{"compound": "LiCoF4", "space_group": "P21/c", "system": "+2% uniaxial strain along [010]", "method": "GGA-PBE", "maximum local spin moment [μB]": 3.019, "strain energy E_s [meV atom⁻¹]": 0.448, "uniaxial stress (tension positive) [GPa]": 0.951, "observed": "unstrained LiCoF4 (P21/c): ordered moment 3.62 μB (for Co, 2 K, neutron powder diffraction)"}
{"compound": "Bi2Se3", "space_group": "#62", "system": "-1.5% biaxial strain parallel to (010)", "method": "PBE+D3(BJ)", "effective mass of electrons [m₀]": 0.31, "observed": "unstrained Bi2Se3 (trigonal, R-3m): electron mass 0.15 m_e (density-of-states)"}
{"compound": "ordered Cd0.75Zn0.25S", "space_group": "#215", "method": "PET-OMat-S (machine-learned potential)", "frequency of the lowest Γ-point optical mode (negative values denote imaginary frequencies) [1/cm]": 56.31}
{"compound": "Cd2ScKF8", "space_group": "#8", "method": "WC", "E_form [eV/atom]": -2.8}
{"compound": "ordered Ga0.75Al0.25As", "space_group": "#8", "system": "+0.5% biaxial strain parallel to (001)", "method": "MACE-MPA-0 (machine-learned potential)", "mean atomic volume [A^3/atom]": 24}
{"compound": "trigonal Te", "method": "PBEsol+D4", "bulk modulus B [GPa]": 44, "observed": "bulk modulus 23 GPa (298 K, isothermal)"}
{"compound": "ordered Sn0.5Ge0.25Si0.25O2", "space_group": "#35", "method": "GGA-PBEsol", "mean atomic volume [A^3/atom]": 10}
{"compound": "WSSe", "space_group": "#8", "system": "-0.8% biaxial strain parallel to (100)", "method": "PBE+D3(BJ)", "m_h* (harmonic average over directions) [m₀]": 0.794, "strain energy E_s [meV atom⁻¹]": 2.087, "direction-averaged in-plane stress σ_ip (positive for tension) [GPa]": -2.175}
{"compound": "C", "space_group": "#227", "system": "biaxially strained by +1% in the (001) plane, cell otherwise fixed", "method": "GGA-PBE", "static relative permittivity": 6, "observed": "unstrained C (diamond, Fd-3m): static permittivity 5.5 (298 K)"}
{"compound": "Mo6WC7", "space_group": "#8", "system": "-2% biaxial strain parallel to (100)", "method": "GGA-PBE", "mean atomic volume [A^3/atom]": 10}
{"compound": "InHF2", "space_group": "P4/mmm", "system": "on the lattice of ScHF2", "method": "GGA-PBEsol", "m_h* (harmonic average over directions) [m₀]": 0.585}
{"compound": "InLiO2", "space_group": "#141", "method": "r²SCAN", "frequency of the lowest Γ-point optical mode (negative values denote imaginary frequencies) [1/cm]": 129.3}
{"compound": "orthorhombic Ni2Ge", "method": "GGA-PBE", "cell parameter a [Å]": 5.151, "unit cell dimension b [Å]": 3.836, "c-axis length [Å]": 7.287, "ρ [g/cm^3]": 8.765, "average nearest-neighbour interatomic distance [Å]": 2.393}
{"compound": "Mg6S2Se3Te", "space_group": "#156", "method": "LDA", "m_h* (harmonic average over directions) [m₀]": 0.472, "G_H [GPa]": 14.90, "aggregate Young's modulus Y (VRH) [GPa]": 40.72, "second-order elastic constant C11 [GPa]": 73.65, "second-order elastic constant C12 [GPa]": 43.00}
{"compound": "CrNb3Ti2N6", "space_group": "#156", "system": "uniaxial strain ∥ [11-20]: -2%", "method": "GGA-PBEsol", "net magnetization [μB/atom]": 0.2}
{"compound": "PbCaFeNbO6", "space_group": "F-43m", "method": "r²SCAN", "maximum local spin moment [μB]": 4.136}